Simulation summary

We ran DFT-HSE06 on the (010) surface of NbVO5 in P21/m (9.2 Å film) and found that its computed band gap is 3.1 eV.
In experiments on bulk WP2 (Cmc21), the band gap is 0 eV (a metal, no gap). We ran DFT-HSE06 on WP₂(100) surface in Cmc2₁ (9.5 Å thick layer) and found that its computed band gap is 0.0 eV.
When a (001) film of AgIrMoW (slab thickness of about 10 Å, indexed in the ordered cell, Mo atoms nearest the surface replaced with Ru) is calculated with DFT (LDA), the computed band gap is 0.0 eV.
We ran DFT-HSE06 on Cr₂WTiN₂ in P4mm and found that its computed band gap is 0.0 eV.